Computed values

Mn2SbO6 (P42/mnm, no. 136) by DFT (PBE) -> volume 10.7 Å³ per atom
Y2Se3 (P-3m1) by r2SCAN+rVV10 -> volume 28.5 Å³ per atom
V2SiO4 (Fd-3m, no. 227) by PBE+U -> volume 10.3 Å³ per atom
Ni3Al2O8 (C2/m, no. 12) by r2SCAN+U -> volume 9.9 Å³ per atom
Mn3Co3B2 (P21, no. 4) by r2SCAN meta-GGA -> volume 10.1 Å³ per atom
CaLu2Ag2S5 (Cm, no. 8) by r2SCAN meta-GGA -> volume 21.4 Å³ per atom
CoCrO(PO4) (Pnma) by r2SCAN+U -> volume 10.7 Å³ per atom
CaLaFe2O6 (Pmn21, no. 31) by r2SCAN meta-GGA -> volume 11.3 Å³ per atom; vs measured: CaLaFe2O6 (P-1): volume = 12.11 Å³/atom (diffraction)
Zr5Mn5Si5H3 (Pmmn, no. 59) by r2SCAN meta-GGA -> volume 13.4 Å³ per atom
Pb2MgF6 (Aea2, no. 41) by DFT (PBE) -> volume 14.9 Å³ per atom
ThGa2 (P6/mmm, no. 191) by r2SCAN meta-GGA -> volume 22.2 Å³ per atom; vs measured: volume = 22.17 Å³/atom (diffraction)
Cs2CuAuS2 (C2/m, no. 12) by r2SCAN+rVV10 -> volume 31.2 Å³ per atom
K4Si5 (I4) by r2SCAN meta-GGA -> volume 32.0 Å³ per atom
silicon arsenide (SiAs) (P-3m1, no. 164) by r2SCAN meta-GGA -> volume 24.1 Å³ per atom
indium monosulfide (InS) (I4/mcm, no. 140) by r2SCAN+rVV10 -> volume 24.8 Å³ per atom; vs measured: InS (Pnnm): volume = 23.29 Å³/atom (diffraction)
Sr3Mo4O13 (I4/mmm, no. 139) by r2SCAN meta-GGA -> volume 12.7 Å³ per atom
alpha-chromium tetrafluoride by r2SCAN+rVV10 -> volume 11.9 Å³ per atom; vs measured: CrF4 (C2/c): volume = 12.42 Å³/atom (diffraction)
V2Mo3Zn8Al7 (I4/mmm, no. 139) by r2SCAN meta-GGA -> volume 14.2 Å³ per atom
AgLu2CuTe4 (R3m, no. 160) by HSE06 hybrid DFT -> volume 30.0 Å³ per atom
CaEu2Te3 (P6322) by r2SCAN meta-GGA -> volume 35.1 Å³ per atom
LiOH·3H2O (P1, no. 1) by r2SCAN+rVV10 -> volume 6.8 Å³ per atom
BaMnCuAs2 (P42/mmc, no. 131) by r2SCAN meta-GGA -> volume 22.2 Å³ per atom
CuMn4O8 (Cm, no. 8) by r2SCAN meta-GGA -> volume 10.2 Å³ per atom
Na2LiGa (Fm-3m, no. 225) by r2SCAN meta-GGA -> volume 24.1 Å³ per atom